DFT results

Compound	Symmetry	System	Theory	Remark	Highest zone-center phonon [cm⁻¹]	experiment
Fr3CsBr4I4	Amm2, #38	-	DFT (PBEsol)	without LO-TO splitting	195	-
MgY2SnN4	I-42m, #121	-	HSE06 hybrid DFT	without LO-TO splitting	628	-
BaCuZn3	I4mm, #107	-	PET-OMAD-S (machine-learned potential)	doubtful: it relaxed to a cell whose proportions differ from the given one's by over 8%; without LO-TO splitting	169	-
In4AlP3Sb2	Imm2, #44	pressurized to 6 GPa	HSE06 hybrid DFT	without LO-TO splitting	417	-
Mg3ZnO4	Cmmm, #65	pressurized to 2 GPa	DFT (PBEsol)	without LO-TO splitting	565	-
orthorhombic SrCuO2	-	-3% biaxial (010) strain at constant perpendicular cell length	r2SCAN meta-GGA	without LO-TO splitting	650	unstrained SrCuO2 (Cmcm): highest zone-centre phonon = 580 cm⁻¹ (single crystal, polarized far-infrared reflectivity fit)
PbBr2 (lead dibromide)	Fm-3m, #225	-	PET-OMAD-S (machine-learned potential)	without LO-TO splitting	111	-
SrHg3Ga	I4mm	-1.5% uniaxial strain along [100]	DFT (PBEsol)	without LO-TO splitting	182	-
Hf2N2Se	Immm, #71	-	r2SCAN+D3(BJ)	without LO-TO splitting	687	-
SrMg2InZn	I4mm, #107	-	PET-OMAD-S (machine-learned potential)	without LO-TO splitting	229	-
Ba2Cu3AgO4	C2/m, #12	uniaxially strained by +1% along [010]	r2SCAN meta-GGA	without LO-TO splitting	624	-
W5Fe	P4/mmm, #123	-	MACE-MPA-0 (machine-learned potential)	without LO-TO splitting	225	-